DFT results

compound & symmetry & system & theory & remark & highest phonon wavenumber at q = 0 (without LO–TO splitting) [cm⁻¹] & experimental value \\
\hline
trigonal W$_2$V$_4$C$_5$Si & P3m1, trigonal & - & PET-OMat-S (machine-learned potential) & without LO-TO splitting & 729 & - \\
rhombohedral CuAlF$_6$ & R$\bar{3}$, rhombohedral & - & DFT-r2SCAN & without LO-TO splitting & 636 & - \\
tetragonal La$_4$Cu$_2$O & I4/mmm, tetragonal & - & MACE-MPA-0 (machine-learned potential) & without LO-TO splitting & 241 & - \\
Hf3TiC2Ge2 & P3m1 & - & DFT-PBEsol & without LO-TO splitting & 615 & - \\
BiNbO4 & C2/c & +2% biaxial strain in the (001) plane, other dimensions held & LC-ωPBE & without LO-TO splitting & 788 & unstrained BiNbO4 (Pnna): highest zone-centre phonon 894 cm⁻¹ (powder, Raman scattering at room temperature) \\
CdHfN2 & R-3m & on the lattice of MgHfN2 & DFT-r2SCAN & without LO-TO splitting & 702 & - \\
hexagonal iron monogermanide & P6/mmm, hexagonal & (10$\bar{1}$0) plane strained biaxially by -1.5% & DFT-PBEsol & without LO-TO splitting & 355 & unstrained FeGe (cubic B20, P213): highest zone-centre phonon 290 cm⁻¹ (single crystal, far-infrared reflectivity) \\
rhombohedral Al$_4$BP$_5$ & R3m, rhombohedral & - & GFN1-xTB (tight binding) & without LO-TO splitting & 639 & - \\
tetragonal NbNi$_2$Si$_2$ & I4/mmm, tetragonal & - & DFT (LDA) & without LO-TO splitting & 561 & - \\
Ag3CuCl4 & I-42m & +3.6% biaxial strain in the (100) plane, other dimensions held & GFN1-xTB (tight binding) & without LO-TO splitting & 224 & - \\
rhombohedral In$_3$Al$_2$P$_2$Sb$_3$ & R3m, rhombohedral & keeping the In$_3$Al$_2$As$_2$Sb$_3$ lattice & SevenNet-0+D3(BJ) (machine-learned potential) & without LO-TO splitting & 409 & - \\
orthorhombic dipotassium selenide (K$_2$Se) & Pnma, orthorhombic & - & r²SCAN+D4 & without LO-TO splitting & 161 & - \\
tetragonal NbRuCo$_2$ & P4/mmm, tetragonal & applied [001]–[110] shear of +1.5% & DFT-PBEsol & without LO-TO splitting & 242 & - \\
tetragonal KCd$_2$InSe$_4$ & I$\bar{4}$2m, tetragonal & (001) plane strained biaxially by +3% & DFT-r2SCAN & without LO-TO splitting & 220 & - \\
orthorhombic Ti$_2$VMoN$_2$ & Imm2, orthorhombic & uniaxially strained by -3% along [001] & MACE-MPA-0 (machine-learned potential) & without LO-TO splitting & 595 & - \\
orthorhombic In$_6$P$_3$As$_2$Sb & Pmm2, orthorhombic & - & DFT-PBEsol & without LO-TO splitting & 306 & - \\
cubic NaAuTe & F$\bar{4}$3m, cubic & - & DFT-PBEsol & without LO-TO splitting & 196 & - \\
monoclinic Ca$_2$MoO$_5$ & C2, monoclinic & under 9 GPa & DFT-r2SCAN & without LO-TO splitting & 837 & - \\
InSb-IV & Cmcm & - & DFT-r2SCAN & without LO-TO splitting & 159 & InSb (zinc blende, F-43m): highest zone-centre phonon 180 cm⁻¹ (Raman spectroscopy) \\
rhombohedral AlNi & R$\bar{3}$m, rhombohedral & - & DFT-r2SCAN & without LO-TO splitting & 357 & - \\
MgTl2SiSe4 & I-42m & - & PET-OMat-S (machine-learned potential) & without LO-TO splitting & 398 & - \\
Sc2S3 & Fddd & - & DFT-r2SCAN & without LO-TO splitting & 376 & - \\
orthorhombic CaSnSSe & Pmm2, orthorhombic & - & PET-OMAD-S (machine-learned potential) & without LO-TO splitting & 198 & - \\
monoclinic Cu$_2$CdSiSeTe$_3$ & Cm, monoclinic & - & DFT-r2SCAN & without LO-TO splitting & 367 & - \\
La2TiNbGe2 & P-4m2 & +2% biaxial strain in the (001) plane, other dimensions held & DFT-r2SCAN & without LO-TO splitting & 240 & - \\
rhombohedral MoNi$_3$ & R$\bar{3}$m, rhombohedral & - & DFT-PBEsol & without LO-TO splitting & 282 & - \\
cubic K2LiAlF6 & Fm-3m & - & DFT-PBEsol & without LO-TO splitting & 565 & - \\
monoclinic InAl$_3$SbAs$_3$ & Pm, monoclinic & - & DFT-PBEsol & without LO-TO splitting & 349 & - \\
monoclinic BaIn$_2$TeSe$_3$ & C2, monoclinic & (100) plane strained biaxially by -2% & DFT-PBEsol & without LO-TO splitting & 227 & - \\
trigonal GaB$_2$NP$_2$ & P3m1, trigonal & - & DFT-r2SCAN & without LO-TO splitting & 906 & - \\
h-TiAl$_2$ & - & - & PET-MAD-S 1.6 (machine-learned potential) & without LO-TO splitting & 354 & - \\
tetragonal ZrZnAl$_2$ & P4/mmm, tetragonal & - & DFT-r2SCAN & without LO-TO splitting & 334 & - \\